tetragonal Zn2NiTi3 (space group No. 123); r²SCAN+rVV10; mean atomic volume 14.6 Å^3/atom
Mo (space group Im-3m), no spin; r2SCAN meta-GGA; mean atomic volume 15.6 Å^3/atom [expt.: Mo (Im-3m): volume 15.57 Å³/atom (diffraction)]